Calculated properties

At the PBEsol+D3(BJ) level, Zn2SnGeO6 (R3) (-1.5% uniaxial strain along [0001]) (remark: doubtful) shows a hole mass (harmonic mean over directions) of 2.250 m_e.
At the LDA level, Ga (I-43d) (-3% uniaxial strain along [110]) shows a density of states within about 0.2 eV of the Fermi level of 0.415 states/eV per atom.
At the GGA-PBE level, AlGa2PAs2 (Imm2) shows a volume of 22.7 Å³ per atom.
At the GGA-PBEsol level, ordered Al0.5Ga0.5N (P4/mmm) (+1% uniaxial strain along [110], other dimensions held) shows a lowest optical phonon at the zone centre (negative if imaginary) of 209.5 cm⁻¹ and a mean electronic relative permittivity of 6.572. Experiment gives Al0.5Ga0.5N (alloy, P63mc) an electronic permittivity of 4.4 (film, in the basal plane, infrared ellipsometry).
At the GGA-PBEsol level, HfTi3O8 (C2/m) (+2% biaxial strain in the (100) plane) shows a longest distance from Hf to its first shell of neighbours of 2.083 Å and a strain normal to the (100) plane of -2.573 %.
According to GGA-PBEsol, ordered InP0.5Sb0.5 (C222) has a lowest optical phonon at the zone centre (negative if imaginary) of 21.53 cm⁻¹.
According to TPSS, orthorhombic perovskite MnLaO3 (+1.6% biaxial strain in the (001) plane) has a net moment of 0.80 μB per atom.
At the GGA-PBE level, Zn4Ni3PtCr4 (Amm2) shows a lattice constant a of 7.974 Å, a lattice constant b of 4.895 Å and a lattice constant c of 8.539 Å.
At the GGA-PBE level, ZnSnTe2 (I4/mcm) shows a density of states within about 0.2 eV of the Fermi level of 0.450 states/eV per atom.
According to MACE-MPA-0 (machine-learned potential), PdCo2IrSi4 (Pm) has a bulk modulus of 174 GPa.
According to optB88-vdW, La2CdS4 (Fd-3m) has an energy of formation of -1.85 eV per atom.
According to CHGNet 0.3.0 (machine-learned potential), Sc2O3 (R-3c) (-2% uniaxial strain along [0001]) has a volume of 11.8 Å³ per atom. In the lab, unstrained Sc2O3 (Ia-3) shows a volume of 11.89 Å³/atom (296 K, diffraction).